We ran r²SCAN on SnHfSrS5 (space group Cmc2_1, no. 36) and found that its total magnetic moment per atom is 0.00 μ_B/atom.
When L21 AlFeCo2 is calculated with r²SCAN, the maximum local moment m_max is 2.93 μ_B, the spontaneous magnetization is 1.29 T and the unsigned degree of spin polarisation at EF is 66 %. Measurements on it find a saturation magnetisation of 1.23 T (bulk). Measurements on CoFe0.5Al0.5 (Pm-3m) find an ordered moment of 2.68 μB (film, 10 nm, for Fe, 300 K, XMCD sum rules).
We ran r²SCAN on Be2BaP2 (space group I4/mmm, no. 139) and found that its modulus of rigidity is 50 GPa and its Young modulus is 122 GPa.
When NaSr6Ni3O12 (space group R32) is calculated with r²SCAN, the modulus of rigidity is 64 GPa and the Young modulus is 162 GPa.
When Sr2Ru2O7 (space group Fd-3m) is calculated with r²SCAN, the bulk elastic modulus is 162 GPa.
We ran r²SCAN on Sn2AlMn12Nb2Ti7 (space group P-3m1, no. 164) (remark: the magnetic order is undecided) and found that its maximum local moment m_max is 3.15 μ_B, its spontaneous magnetization is 0.42 T and its unsigned degree of spin polarisation at EF is 21 %.
We ran r²SCAN on Pt2CuAl (space group I4/mmm) and found that its modulus of rigidity is 81.3 GPa and its Young modulus is 217 GPa.
We ran r²SCAN on a ReRuO4(0 1 0) slab (space group Pnc2, no. 30) and found that its surface energy γ is 1.81 J m⁻².
When RuNbCrSe6 (space group P-1, no. 2) is calculated with r²SCAN+rVV10 (remark: the magnetic order is undecided), the maximum local moment m_max is 2.67 μ_B, the spontaneous magnetization is 0.14 T, the unsigned degree of spin polarisation at EF is 35 % and the magnetic energy difference ΔE = E_other − EFM (lowest-energy other order) is 0.0 meV per magnetic atom.
When Fe8ScTb3Si4C4 (space group C2/c, no. 15) is calculated with r²SCAN (remark: 4f moments left out), the total magnetic moment per atom is 0.00 μ_B/atom.
When Mg4SiN4 (space group Cmcm, no. 63) is calculated with r²SCAN, the ρ_calc is 2.97 g/cm^3 and the cohesion energy is 4.37 eV atom⁻¹.
We ran r²SCAN on Ga3AlO3 (space group C2/m) and found that its atomic volume is 12.4 Å³/atom.
We ran r²SCAN+rVV10 on AlFeSb (space group P3m1, no. 156) and found that its ΔEf is -0.13 eV atom⁻¹.
We ran r²SCAN+rVV10 on RhMnCuO4 (space group Imma, no. 74) and found that its ΔEf is -1.37 eV atom⁻¹.
We ran r²SCAN on Ga2Mo5 (space group Pmmm, no. 47) (no spin) and found that its ρ_calc is 9.79 g/cm^3, its cohesion energy is 4.99 eV atom⁻¹ and its DOS(EF) is 0.468 per eV per atom.
We ran r²SCAN+rVV10 on Ni3AgAs3 (space group C2/m) and found that its atomic volume is 14.6 Å³/atom.
When Hg2Zn3O5 (space group Pc) is calculated with r²SCAN+rVV10, the atomic volume is 13.4 Å³/atom.
When BiAu7Cr (space group Pm, no. 6) is calculated with r²SCAN, the total magnetic moment per atom is 0.00 μ_B/atom.
We ran r²SCAN on IrCrO5 (space group C2, no. 5) and found that its total magnetic moment per atom is 0.00 μ_B/atom.
We ran r²SCAN on ZrCu3O4 (space group C2/c, no. 15) and found that its total magnetic moment per atom is 0.00 μ_B/atom.
We ran r²SCAN on Mo3GeSi5 (space group P-4m2, no. 115) and found that its modulus of rigidity is 187.2 GPa and its Young modulus is 433 GPa.
We ran HSE06 on Tc4Ti4Sr7BaO24 (space group P4/mmm, no. 123) and found that its calculated smallest valence-to-conduction band separation at the same k-point is 2.60 eV.
When a Ru2Fe2Li2O9(0001) slab (space group P3c1, no. 158) is calculated with r²SCAN, the surface energy γ is 1.13 J m⁻².
We ran r²SCAN on GaCuBaP2 (space group Pnma, no. 62) and found that its ΔEf is -0.74 eV atom⁻¹.